Crystal & Space group & lab value & Functional & Longitudinal speed of sound [km/s] & Transverse speed of sound [km/s] & Debye temperature [K] \\
\hline
Mg₂Si (magnesium silicide) & Fm3̄m & Debye temperature 578 K (from elastic constants, from measured elastic constants) & DFT (LDA) & 7.74 & 4.86 & 583 \\
Ce₃Pd₃Bi₄ & I4̄3d & - & r2SCAN+rVV10 & 3.27 & 1.65 & 188 \\
corundum-type vanadium trioxide & R3̄c & longitudinal speed of sound 7.517 km/s (α-Al2O3 type (trigonal), single crystal, 273 K, Hill average, ultrasonic pulse), transverse speed of sound 4.058 km/s (α-Al2O3 type (trigonal), single crystal, 273 K, Hill average, ultrasonic pulse), Debye temperature 580 K & DFT-PBE & 8.16 & 4.38 & 674 \\
half-Heusler niobium iron antimonide & - & Debye temperature 375 K (polycrystal, calorimetric, C/T vs T² fit below 11 K) & MS2 & 5.87 & 3.22 & 412 \\
RuIn₃ & P4₂/mnm & Debye temperature 258 K (single crystal, calorimetric, specific heat) & optB88-vdW & 4.27 & 2.42 & 280 \\
Pd (palladium) & Fm3̄m & longitudinal speed of sound 4540 m/s (fcc, 293 K), transverse speed of sound 1.958 km/s (298 K, quasi-isotropic), Debye temperature 274 K (compiled low-temperature limit) & vdW-DF2 & 3.93 & 1.73 & 224 \\
B1 lithium chloride & - & longitudinal speed of sound 5.26 km/s (298 K), transverse speed of sound 3.052 km/s (rock salt, 295 K, Hill average of measured single-crystal constants, ultrasonic pulse), Debye temperature 422 K & PBE+D3 & 5.72 & 3.43 & 449 \\
ThCr2Si2-type BaPd₂As₂ & - & BaPd2As2 (ThCr2Si2-type tetragonal, I4/mmm): Debye temperature 144 K (single crystal, calorimetric, specific heat) & MS2 & 3.87 & 2.16 & 258 \\
Ni2NbSn & Fm-3m & Debye temperature 206 K (calorimetric, low-temperature specific heat) & AM05 & 5.10 & 2.10 & 279 \\
TiRh₃ & Pm3̄m & Debye temperature 526 K (calorimetric) & r2SCAN+D3 & 6.52 & 3.68 & 505 \\
CsCl-type thallous bromide & - & longitudinal speed of sound 2.142 km/s (CsCl type, single crystal, 298 K, Hill average of single-crystal constants, ultrasonic pulse), transverse speed of sound 1.096 km/s (CsCl type, single crystal, 298 K, Hill average of single-crystal constants, ultrasonic pulse), Debye temperature 115 K (from elastic constants) & OFR2 & 2.33 & 1.20 & 128 \\
Mn₃Sn & P6₃/mmc & - & vdW-DF3-opt2 & 4.85 & 2.53 & 346 \\
double perovskite barium nickel tungstate & - & - & optB88-vdW & 5.53 & 3.04 & 425 \\
rock-salt vanadium mononitride & Fm3̄m & Debye temperature 527 K (NaCl type, 298 K, diffraction, X-ray Debye-Waller factors) & vdW-DF2 & 8.31 & 4.55 & 714 \\
half-Heusler ZrCoSb & F4̄3m & longitudinal speed of sound 5.545 km/s (polycrystal, 96% dense, ultrasonic pulse-echo), transverse speed of sound 3.192 km/s, Debye temperature 376 K (polycrystal, 96% dense, from elastic constants, from pulse-echo sound velocities) & revPBE+D3 & 5.70 & 3.28 & 412 \\
AlB2-type manganese diboride & - & Debye temperature 632 K (calorimetric, low-temperature specific heat) & SCAN & 8.95 & 5.60 & 913 \\
vulcanite CuTe & Pmmn & - & vdW-DF3-opt2 & 2.81 & 1.59 & 183 \\
alpha-niobium dioxide & I4₁/a & longitudinal speed of sound 7.832 km/s (tetragonal, 296 K, Hill average from single-crystal constants, ultrasonic pulse), transverse speed of sound 4.069 km/s (tetragonal, 298 K, Hill average from single-crystal constants, ultrasonic pulse), Debye temperature 597.1 K (tetragonal, 298 K, from elastic constants, Hill average from single-crystal constants, ultrasonic pulse) & revPBE & 7.27 & 3.72 & 538 \\
layered LiVO₂ & - & - & DFT (LDA) & 7.94 & 4.50 & 746 \\
rock-salt RbF & Fm-3m & longitudinal speed of sound 3.416 km/s (rock salt, 295 K, Hill average of single-crystal constants, ultrasonic pulse), transverse speed of sound 1.82 km/s (rock salt, polycrystal), Debye temperature 228 K & r2SCAN+D4 & 3.58 & 1.91 & 220 \\
RbBi2 & Fd-3m & Debye temperature 127 K (single crystal, calorimetric, low-temperature specific heat) & optB88-vdW & 2.44 & 1.14 & 115 \\
pyrochlore KOs₂O₆ & - & Debye temperature 280 K (β-pyrochlore) & LAK & 5.94 & 3.48 & 470 \\
rock-salt calcia & - & longitudinal speed of sound 8.15 km/s (rock salt, polycrystal), transverse speed of sound 4.812 km/s (lime, polycrystal, 298 K, 98% dense, ultrasonic interferometry), Debye temperature 671 K (300 K, from elastic constants) & vdW-DF-cx & 8.05 & 4.86 & 670 \\
tetragonal TlInTe2 & I4/mcm & Debye temperature 148 K (TlSe type) & AM05 & 2.31 & 1.34 & 138 \\
LuCo3B2 & P6/mmm & Debye temperature 476 K (calorimetric, specific heat) & revPBE & 6.26 & 3.64 & 542 \\
B2 PdIn & - & - & rVV10 & 3.70 & 1.57 & 197 \\
half-Heusler MnNiSb & F-43m & Debye temperature 312 K (bulk, from wave vector dependent scattering, inelastic neutron scattering) & BLYP & 4.52 & 2.38 & 301 \\
cubic antiperovskite MgNi₃C & - & Debye temperature 280 K (polycrystal, calorimetric, relaxation calorimetry) & vdW-DF2 & 5.70 & 2.47 & 351 \\
Ba₆Ge₂₅ clathrate & - & Debye temperature 250 K (type-IX clathrate, calorimetric, heat capacity) & RPBE & 3.29 & 1.83 & 202 \\
ferrite (iron) & - & longitudinal speed of sound 5900 m/s (typical value), transverse speed of sound 3230 m/s, or 3.23 km/s (from measured elastic properties), Debye temperature 467 K (α, bulk) & DFT-PBE & 6.18 & 3.26 & 481 \\
α-tantalum metal & - & longitudinal speed of sound 4.1 km/s (polycrystal, 293 K), transverse speed of sound 2.036 km/s (293 K), Debye temperature 240 K (bcc) & AM05 & 4.19 & 2.00 & 257 \\
A15 triniobium aluminide & - & longitudinal speed of sound 5.76 km/s (polycrystal, 300 K), Debye temperature 283 K (A15) & DFT-r2SCAN & 5.37 & 2.09 & 262 \\